Computed values

Calculations on AlGa3Sc2N6 (Cmmm, no. 65) with PET-OMat-S (machine-learned potential) yield a min. optical phonon freq. at Γ (imag. as negative) of 71.27 cm^-1.
Calculations on a Mo-for-Al substitution (Mo_Al) in chalcopyrite silver thioaluminate (1 in 10) with r²SCAN+D3(BJ)-ATM yield a cell spin magnetic moment of 1 Bohr magnetons and a highest spin moment of any atom of 0.647 Bohr magnetons.
Calculations on Se substituting for Sn in chalcopyrite ZnSnP2 (I-42d) (1 in 10) with SevenNet-0 (machine-learned potential) yield a substitution energy of 0.83 eV.
Calculations on Na substituting for Sr in SrCaGe (P31m) (1 in 9) with r²SCAN yield a substitution energy of 1.11 eV.
Calculations on PbSe (lead monoselenide) (P63/mmc, no. 194) with PET-OMAD-S (machine-learned potential) yield a volume of 28.8 Å^3/atom. In experiments on PbSe (Fm-3m), the volume is 28.71 Å³/atom (diffraction).
Calculations on a Pd-for-Mg substitution (Pd_Mg) (3-fold site) in low-pressure magnesium boronitride (1 in 24) with BEEF-vdW (remark: doubtful) yield a cell spin magnetic moment of 0.365 Bohr magnetons and a highest spin moment of any atom of 0.166 Bohr magnetons.
With vdW-DF3-opt2, we obtain for the (001) facet of Au2Y (I4/mmm, no. 139) (17.9 Å film) a vacuum work function of 4.92 eV.
With HSE, we obtain for WV2HfO10 (P4, no. 75) a calculated maximum gap around the Fermi energy of 2.367 eV and a calculated energy gap between occupied and unoccupied states of 2.367 eV.